## Mg2CdZnTe4 in P-4m2, +3% biaxial strain in the (110) plane
DFT-r2SCAN results
volume: 33.4 Å³/atom

## Ni3Sn-type LaAl3 in P63/mmc
DFT-PBEsol results
volume: 21.7 Å³/atom

## InP in P63/mmc, at 2 GPa
PET-OMat-S (machine-learned potential) results
remark: without LO-TO splitting
top optical phonon: 252 cm-1
observed: InP (zinc blende, F-43m) at ambient pressure: highest zone-centre phonon = 305 cm⁻¹ (single crystal, 300 K, Raman scattering)

## ordered HfGa<sub>0.5</sub>Al<sub>1.5</sub> in R-3m
WC results
volume: 16.8 Å³/atom

## Be<sub>2</sub>Zn<sub>3</sub>Se<sub>5</sub> in R3m
DFT-HSE06 results
remark: without LO-TO splitting
top optical phonon: 552 cm-1

## YCoAl2 in Cmcm, on the lattice of YCoIn2
DFT-r2SCAN results
density of states within about 0.2 eV of the Fermi level: 0.655 states/eV per atom

## Ga2Sb2Te5Se in Cm, on the lattice of Ga2Al2Te5Se
r2SCAN+D3(BJ) results
lowest optical phonon at the zone centre (negative if imaginary): 24.77 cm⁻¹

## Ga<sub>2</sub>SnI<sub>6</sub> in R3
HSE06+D3 results
volume: 42.9 Å³/atom

## InGa<sub>5</sub>As<sub>5</sub>Sb in P3m1
DFT-r2SCAN results
remark: without LO-TO splitting
top optical phonon: 268 cm-1

## CaAuAg in Imma
r2SCAN+rVV10 results
density of states within about 0.2 eV of the Fermi level: 0.557 states/eV per atom

## TaAu<sub>3</sub> in I4/mmm
DFT (LDA) results
density of states within about 0.2 eV of the Fermi level: 0.369 states/eV per atom
mean Fermi velocity: 5.429 10⁵ m/s

## CoPt<sub>2</sub>Cu in Pmmm
DFT (LDA) results
net moment: 0.62 μB/atom